Task: estimate the PBEsol+DMFT result for Ti4O5 in I4/m, no. 87 ((001)-plane biaxial strain: -2%).
Answer: calculated energy gap 0.00 eV

Q: What does HSE06 give for Rb2TiBrCl5 in I4mm, no. 107 (uniaxial [110] strain of +2.25%)?
A: The calculated minimum vertical band gap is 3.162 eV, the strain energy Es is 0.401 meV/atom and the longitudinal stress in uniaxial tension (+) or compression (−) is 0.251 GPa.

Task: estimate the GGA-PBEsol result for Zn2Fe3Ge in R-3m.
Answer: near-Fermi-level density of states (DOS, window half-width ≈ 0.2 eV) 0.813 states/eV per atom, spin polarization around the Fermi energy -53.61 %, largest local magnetic moment (spin contribution) 1.948 Bohr magnetons, MCA energy (positive for easy-axis anisotropy) -0.032 meV/atom, volumetric magnetocrystalline anisotropy Kmc (positive for easy axis, negative for easy plane) -0.403 MJ/m³ and orbital magnetic moment of the most magnetic element 0.055 Bohr magnetons

Q: What does PET-OMat-S (machine-learned potential) give for Zn6S3Se2Te in R3m?
A: The volume per atom is 22.8 Å^3/atom.

Q: What does r2SCAN+rVV10 give for NbCoCu4 in F-43m (-3% biaxial strain in the (001) plane)?
A: The volume per atom is 11.7 Å^3/atom.

Task: estimate the v2-sregTM result for EuPt5 in P6/mmm, no. 191.
Answer: magnetic moment per atom 1.09 μ_B/atom

Q: What does PET-OMAD-S (machine-learned potential) give for Li12As2BiP in Imm2, no. 44 (-3.6% strain along the [010] axis, no transverse cell relaxation)?
A: The strain energy Es is 6.492 meV/atom and the longitudinal stress in uniaxial tension (+) or compression (−) is -3.670 GPa.

Q: What does r²SCAN give for NbWGe2Si2 in C2/m (+1.6% biaxial strain in the (001) plane, other dimensions held)?
A: The near-Fermi-level density of states (DOS, window half-width ≈ 0.2 eV) is 0.244 states/eV per atom, the strain energy Es is 10.29 meV/atom and the ⟨σ∥⟩ (tension positive) is 6.936 GPa.

Q: What does r²SCAN give for ScCu5Au4 in C2/m, no. 12?
A: The density is 12.89 g/cm³, the average nearest-neighbor distance is 2.679 Å, the a-axis lattice constant is 8.324 Å, the lattice constant b is 3.999 Å, the lattice parameter c is 8.937 Å and the β angle of the conventional unit cell is 95.10 °.

Q: What does rSCAN give for CdGaBiSe in R3m, no. 160 (remark: doubtful: it includes the strain energy of another functional's geometry)?
A: The ΔEf is -0.36 eV atom⁻¹.

Q: What does r2SCAN+D3(BJ) give for Se2S in P1?
A: The conduction-band effective mass is 0.40 mₑ.

Q: What does PBEsol+DMFT give for Pt3Pd2In in Fddd?
A: The maximum PM-phase persistent d-shell moment is 0.020 Bohr magnetons, the largest instantaneous d-shell magnetic moment is 0.707 Bohr magnetons and the quasiparticle mass enhancement is 1.016.

Q: What does PET-OMAD-S (machine-learned potential) give for Au2Cu3 in Fdd2, no. 43?
A: The lowest zone-centre optic mode frequency (negative when imaginary) is 23.62 cm⁻¹.

Task: estimate the r²SCAN result for Ti4AgAl5 in P4/mmm (+2.4% uniaxial strain along [001]).
Answer: a-axis lattice constant 2.815 Å, lattice parameter c 20.46 Å, density 4.448 g/cm³, average nearest-neighbor distance 2.815 Å, shortest Ag–neighbor distance in the first coordination shell 2.815 Å and maximum distance from Ag to its first-shell neighbors 2.870 Å

Q: What does r²SCAN give for Cd3Mg3TeS3Se2 in Cm, no. 8?
A: The volume per atom is 26.8 Å^3/atom.

Task: estimate the SevenNet-l3i5+D3(BJ) (machine-learned potential) result for Al2TeS4 in C2/m, no. 12 (remark: doubtful: it relaxed to a cell whose proportions differ from the given one's by over 8%).
Answer: volume per atom 22.3 Å^3/atom

Q: What does AM05 give for BaSrO2 in P-6m2, no. 187 (uniaxial [11-20] strain of -2%)?
A: The strain energy Es is 2.392 meV/atom and the longitudinal stress in uniaxial tension (+) or compression (−) is -2.118 GPa.

Task: estimate the N12 result for RbPbBi in P63mc (on the lattice of RbSnBi).
Answer: bulk modulus B0 20 GPa

Q: What does r²SCAN give for PuGe in Pnma?
A: The magnetic moment per atom is 2.94 μ_B/atom.

Task: estimate the HISS result for Ni3Co in P63/mmc.
Answer: calculated energy gap 0.00 eV

Q: What does LDA give for Pb2MgS3 in I4/mmm, no. 139?
A: The calculated minimum vertical band gap is 1.085 eV.

Task: estimate the r2SCAN+rVV10 result for hcp Cr.
Answer: volume per atom 11.5 Å^3/atom
When Cr (Im-3m) is measured, the volume is 11.99 Å³/atom (diffraction).

Q: What does HSE06 give for Mg3HgZn4Te8 in P3m1?
A: The conduction-band effective mass is 0.13 mₑ.

Task: estimate the r²SCAN result for Ag2Bi2ZrO4Se2 in I4/mmm (+1.5% biaxial strain in the (001) plane) (remark: doubtful).
Answer: extinction coefficient at 589 nm 0.925

Q: What does GGA-PBEsol give for BaSr3O3 in Imm2, no. 44?
A: The calculated energy gap is 0.27 eV.

Task: estimate the PET-OMat-S (machine-learned potential) result for ZrTiFe2Ir2In2 in P-4m2, no. 115 (remark: without LO-TO splitting).
Answer: top zone-centre optical mode 257 cm⁻¹

Task: estimate the r²SCAN result for Zr4CrN5 in R-3m.
Answer: volume per atom 11.4 Å^3/atom

Q: What does HSE06 give for Sc4AsTeSe3 in P-1 (P-1 order with 44% unlike pairs) (remark: doubtful: it includes the strain energy of another functional's geometry)?
A: The E − E(Cm ordering) is -8.026 meV/atom.

Task: estimate the GGA-PBEsol result for CrNi2Al3 in P4/mmm (remark: not the ground state).
Answer: reflectance at 589 nm 52.31 %, index of refraction at 589 nm 2.376, extinction coefficient at 589 nm 2.921, index of refraction at 193 nm 1.829 and extinction coefficient at 193 nm 2.338

Q: What does rVV10 give for VTaCTe2 in P3m1, no. 156?
A: The lowest zone-centre optic mode frequency (negative when imaginary) is 73.39 cm⁻¹.

Task: estimate the r2SCAN+D3(BJ) result for C4H8N10O8 in P-1, no. 2 (remark: doubtful).
Answer: harmonic mean of the directional hole effective masses 6.792 mₑ

Task: estimate the SevenNet-l3i5 (machine-learned potential) result for Nb2Mo5 in I4/mmm, no. 139 (uniaxial [110] strain of +0.8%).
Answer: volume per atom 16.6 Å^3/atom